At the DFT-r2SCAN level, Cu2SiS3 (space group Cmc2_1) shows a na of 2.775, an index of refraction for b-polarized light of 2.735 and a nc of 2.889. At the DFT-r2SCAN level, Sr2Zn2O2TeSe (space group P3m1) shows a refractive index n⊥ for polarisation normal to c of 2.359 and a nc of 2.082. According to DFT-r2SCAN, rhombohedral cesium lead fluoride has a refractive index n⊥ for polarisation normal to c of 1.667 and a nc of 1.670. Experiment gives CsPbF3 (Pm-3m) a refractive index of 1.599 (powder, at 589 nm, grain immersion). At the DFT-r2SCAN level, Na2S4O6·2H2O (space group C2) shows a refractive index with the optical electric field at polar angle 34° from the z-axis and azimuthal angle 0° from the x-axis of 1.542, an index of refraction for b-polarized light of 1.553 and a refractive index with the optical electric field at polar angle 56° from the z-axis and azimuthal angle 180° from the x-axis of 1.679. According to DFT-r2SCAN, SrAg2SnSe2S2 (space group C2) has a refractive index with the optical electric field at polar angle 53° from the z-axis and azimuthal angle 0° from the x-axis of 2.439, a refractive index with the optical electric field at polar angle 37° from the z-axis and azimuthal angle 180° from the x-axis of 2.684 and an index of refraction for b-polarized light of 2.788. At the DFT-r2SCAN level, SrAu2F12 (space group P-4m2) shows a refractive index n⊥ for polarisation normal to c of 1.570 and a nc of 1.581. At the DFT-r2SCAN level, calcium monophosphide (space group P-62m) shows a refractive index n⊥ for polarisation normal to c of 2.467 and a nc of 3.105. According to r²SCAN and r²SCAN+rVV10, PNF2 (space group Cmc2_1) has a na of 1.415, an index of refraction for b-polarized light of 1.477 and a nc of 1.640. Measurements on PNF2 (P21/c) find a refractive index of 1.37 (at 589 nm, least principal value) and a refractive index of 1.46 (at 589 nm, greatest principal value).